{"formula": "manganese selenogallate", "sg": "I-4", "xc": "DFT-r2SCAN", "dν/dP of the highest-wavenumber mode [cm-1/GPa]": 6.9, "mode Grüneisen parameter γ of the highest optical phonon": 1.08, "minimum phonon Gruneisen parameter with a low-frequency cutoff of 50 cm-1": 0.0, "incompressibility [GPa]": 39, "lab value": "bulk modulus 44 GPa (low-pressure tetragonal phase, high-pressure X-ray diffraction)"}
{"formula": "Ti2B3", "sg": "Cmcm", "xc": "DFT-r2SCAN", "dν/dP of the highest-wavenumber mode [cm-1/GPa]": 4.6, "mode Grüneisen parameter γ of the highest optical phonon": 1.24, "minimum phonon Gruneisen parameter with a low-frequency cutoff of 50 cm-1": 0.96, "incompressibility [GPa]": 239}
{"formula": "HfTiO4", "sg": "I41/a", "xc": "DFT-r2SCAN", "dν/dP of the highest-wavenumber mode [cm-1/GPa]": 3.0, "mode Grüneisen parameter γ of the highest optical phonon": 0.81, "minimum phonon Gruneisen parameter with a low-frequency cutoff of 50 cm-1": -3.6, "incompressibility [GPa]": 215, "lab value": "HfTiO4 (columbite-type (alpha-PbO2), disordered cations, Pbcn): bulk modulus 147 GPa (ceramic, 300 K, high-pressure x-ray diffraction)"}
{"formula": "VFe4AlSi2", "sg": "R-3m", "xc": "DFT-r2SCAN", "dν/dP of the highest-wavenumber mode [cm-1/GPa]": 2.6, "mode Grüneisen parameter γ of the highest optical phonon": 1.70, "minimum phonon Gruneisen parameter with a low-frequency cutoff of 50 cm-1": 1.38, "incompressibility [GPa]": 262}
{"formula": "iron metagermanate clinopyroxene", "sg": "C2/c", "xc": "r²SCAN+U", "dν/dP of the highest-wavenumber mode [cm-1/GPa]": 4.7, "mode Grüneisen parameter γ of the highest optical phonon": 0.68, "minimum phonon Gruneisen parameter with a low-frequency cutoff of 50 cm-1": -0.54, "incompressibility [GPa]": 119, "lab value": "FeGeO3 (phase not stated): bulk modulus 90 GPa"}
{"formula": "BaMgGe", "sg": "P4/nmm", "xc": "DFT-r2SCAN", "dν/dP of the highest-wavenumber mode [cm-1/GPa]": 4.8, "mode Grüneisen parameter γ of the highest optical phonon": 0.64, "minimum phonon Gruneisen parameter with a low-frequency cutoff of 50 cm-1": 0.64, "incompressibility [GPa]": 35}
{"formula": "ErPdTl", "sg": "P-62m", "xc": "DFT-r2SCAN", "dν/dP of the highest-wavenumber mode [cm-1/GPa]": 2.7, "mode Grüneisen parameter γ of the highest optical phonon": 1.80, "minimum phonon Gruneisen parameter with a low-frequency cutoff of 50 cm-1": 1.3, "incompressibility [GPa]": 94}
{"formula": "hexagonal FeInO3", "xc": "r²SCAN+U", "dν/dP of the highest-wavenumber mode [cm-1/GPa]": 5.8, "mode Grüneisen parameter γ of the highest optical phonon": 1.67, "minimum phonon Gruneisen parameter with a low-frequency cutoff of 50 cm-1": 0.2, "incompressibility [GPa]": 187}
{"formula": "La3CoAlS7", "sg": "P63", "xc": "DFT-r2SCAN", "dν/dP of the highest-wavenumber mode [cm-1/GPa]": 8.7, "mode Grüneisen parameter γ of the highest optical phonon": 1.05, "minimum phonon Gruneisen parameter with a low-frequency cutoff of 50 cm-1": -0.14, "incompressibility [GPa]": 58}
{"formula": "ordered Ge0.75Si0.25O2", "sg": "P3221", "xc": "DFT-r2SCAN", "dν/dP of the highest-wavenumber mode [cm-1/GPa]": 0.0, "mode Grüneisen parameter γ of the highest optical phonon": 0.00, "minimum phonon Gruneisen parameter with a low-frequency cutoff of 50 cm-1": -0.5, "incompressibility [GPa]": 42}
{"formula": "BaNb2O3(PO4)2", "sg": "R-3c", "xc": "DFT-r2SCAN", "dν/dP of the highest-wavenumber mode [cm-1/GPa]": 4.3, "mode Grüneisen parameter γ of the highest optical phonon": 0.17, "minimum phonon Gruneisen parameter with a low-frequency cutoff of 50 cm-1": -0.32, "incompressibility [GPa]": 46}
{"formula": "Heusler Pd2MnAl", "xc": "DFT-r2SCAN", "dν/dP of the highest-wavenumber mode [cm-1/GPa]": 3.6, "mode Grüneisen parameter γ of the highest optical phonon": 2.17, "minimum phonon Gruneisen parameter with a low-frequency cutoff of 50 cm-1": 2.13, "incompressibility [GPa]": 154}
{"formula": "ordered W0.75Mo0.25", "sg": "Immm", "xc": "DFT-r2SCAN", "dν/dP of the highest-wavenumber mode [cm-1/GPa]": 1.5, "mode Grüneisen parameter γ of the highest optical phonon": 1.82, "minimum phonon Gruneisen parameter with a low-frequency cutoff of 50 cm-1": 1.0, "incompressibility [GPa]": 307}
{"formula": "Ca6MnN5", "sg": "P63/mcm", "xc": "DFT-r2SCAN", "dν/dP of the highest-wavenumber mode [cm-1/GPa]": 6.2, "mode Grüneisen parameter γ of the highest optical phonon": 0.68, "minimum phonon Gruneisen parameter with a low-frequency cutoff of 50 cm-1": 0.21, "incompressibility [GPa]": 84}
{"formula": "yttrium(III) fluoride", "sg": "P-3c1", "xc": "DFT-r2SCAN", "dν/dP of the highest-wavenumber mode [cm-1/GPa]": 5.0, "mode Grüneisen parameter γ of the highest optical phonon": 1.41, "minimum phonon Gruneisen parameter with a low-frequency cutoff of 50 cm-1": -2.9, "incompressibility [GPa]": 137}
{"formula": "BaZnSn", "sg": "P63/mmc", "xc": "DFT-r2SCAN", "dν/dP of the highest-wavenumber mode [cm-1/GPa]": 6.6, "mode Grüneisen parameter γ of the highest optical phonon": 1.48, "minimum phonon Gruneisen parameter with a low-frequency cutoff of 50 cm-1": -0.1, "incompressibility [GPa]": 39}
{"formula": "vanadyl molybdate", "sg": "P4/n", "xc": "r²SCAN+U+rVV10", "dν/dP of the highest-wavenumber mode [cm-1/GPa]": -2.9, "mode Grüneisen parameter γ of the highest optical phonon": -0.10, "minimum phonon Gruneisen parameter with a low-frequency cutoff of 50 cm-1": -0.59, "incompressibility [GPa]": 33}
{"formula": "Ca6SnO8", "sg": "Fm-3m", "xc": "DFT-r2SCAN", "dν/dP of the highest-wavenumber mode [cm-1/GPa]": 2.7, "mode Grüneisen parameter γ of the highest optical phonon": 0.54, "minimum phonon Gruneisen parameter with a low-frequency cutoff of 50 cm-1": 0.3, "incompressibility [GPa]": 108}
{"formula": "colquiriite-type LiCaNiF6", "xc": "r²SCAN+U", "dν/dP of the highest-wavenumber mode [cm-1/GPa]": 6.4, "mode Grüneisen parameter γ of the highest optical phonon": 0.78, "minimum phonon Gruneisen parameter with a low-frequency cutoff of 50 cm-1": -1.4, "incompressibility [GPa]": 71}
{"formula": "Ba2BiSb2", "sg": "Immm", "xc": "r²SCAN+rVV10", "dν/dP of the highest-wavenumber mode [cm-1/GPa]": 6.8, "mode Grüneisen parameter γ of the highest optical phonon": 2.10, "minimum phonon Gruneisen parameter with a low-frequency cutoff of 50 cm-1": -1.4, "incompressibility [GPa]": 40}
{"formula": "rock-salt holmium monoselenide", "sg": "Fm-3m", "xc": "DFT-r2SCAN", "dν/dP of the highest-wavenumber mode [cm-1/GPa]": 4.0, "mode Grüneisen parameter γ of the highest optical phonon": 1.95, "minimum phonon Gruneisen parameter with a low-frequency cutoff of 50 cm-1": 1.95, "incompressibility [GPa]": 90}
{"formula": "SrTaO3", "sg": "Pnma", "xc": "DFT-r2SCAN", "dν/dP of the highest-wavenumber mode [cm-1/GPa]": 6.0, "mode Grüneisen parameter γ of the highest optical phonon": 1.44, "incompressibility [GPa]": 185}
{"formula": "gamma-BIBO", "sg": "P21/c", "xc": "DFT-r2SCAN", "dν/dP of the highest-wavenumber mode [cm-1/GPa]": 5.9, "mode Grüneisen parameter γ of the highest optical phonon": 0.72, "minimum phonon Gruneisen parameter with a low-frequency cutoff of 50 cm-1": -1.8, "incompressibility [GPa]": 143, "lab value": "BiB3O6 (C2): bulk modulus 38 GPa (high-pressure powder XRD)"}
{"formula": "molybdenum hemicarbide", "sg": "Pnnm", "xc": "DFT-r2SCAN", "dν/dP of the highest-wavenumber mode [cm-1/GPa]": 3.6, "mode Grüneisen parameter γ of the highest optical phonon": 1.66, "minimum phonon Gruneisen parameter with a low-frequency cutoff of 50 cm-1": 1.42, "incompressibility [GPa]": 306, "lab value": "Mo2C (phase not stated): bulk modulus 307 GPa"}